At the non-SCC DFTB (tight binding) level, alpha-quartz silica shows a volume per atom of 12.3 Å³ per atom. Experimentally, SiO2 (P3221) has a volume of 12.55 Å³/atom (diffraction).

At the DFT (PBE) level, NaCl-type yttrium phosphide shows a volume per atom of 22.7 Å³ per atom. Experimentally, it has a volume of 22.69 Å³/atom (diffraction).

At the EAM (force field) level, D0a TaNi3 shows a volume per atom of 11.9 Å³ per atom. When it is measured, the volume is 12.34 Å³/atom (diffraction).

According to PET-MAD-S 1.6 (machine-learned potential), cubic Pb3 S3 Se1 Sn1 [Pm-3m, no. 221] has a volume per atom of 27.0 Å³ per atom.

According to PBE+D3(BJ)+U, trigonal Cd2 Mg1 Se6 Zn3 [P31m, no. 157] has a volume per atom of 24.9 Å³ per atom.

At the SevenNet-0+D3(BJ) (machine-learned potential) level, InAlN2 [I-42d] shows a volume per atom of 12.8 Å³ per atom.

According to DFT (PBEsol), monoclinic Hf1 Si2 Zr1 [P2_1/m, no. 11] has a volume per atom of 17.0 Å³ per atom.

At the Stillinger-Weber (force field) level, Cd2SSe [R3m] shows a volume per atom of 26.2 Å³ per atom.

At the DFT (PBEsol) level, rhombohedral gallium nitride [R-3m, no. 166] shows a volume per atom of 11.9 Å³ per atom. Experimentally, GaN (P63mc) has a volume of 11.52 Å³/atom (diffraction).

At the DFT (PBEsol) level, L21 MnRh2Ge shows a volume per atom of 13.5 Å³ per atom.

At the PET-MAD-S 1.6 (machine-learned potential) level, In4SeS3 [Pm-3m] shows a volume per atom of 23.2 Å³ per atom.

At the MACE-MPA-0 (machine-learned potential) level, orthorhombic C1 Ge1 Si1 Sn1 [Pmm2, no. 25] shows a volume per atom of 18.1 Å³ per atom.

At the SevenNet-l3i5 (machine-learned potential) level, monoclinic As3 Mo1 Ta1 W1 [Pm, no. 6] shows a volume per atom of 16.9 Å³ per atom.

At the DFT (PBEsol) level, tetragonal Co2 Ge1 Si1 [P4/mmm, no. 123] shows a volume per atom of 11.2 Å³ per atom.

According to DFT (PBEsol), orthorhombic In1 Ni2 Sb1 [Pmn2_1, no. 31] has a volume per atom of 16.0 Å³ per atom.

According to DFT (PBE), hexagonal Co3 Ge1 Si2 Ti3 [P-6, no. 174] has a volume per atom of 13.2 Å³ per atom.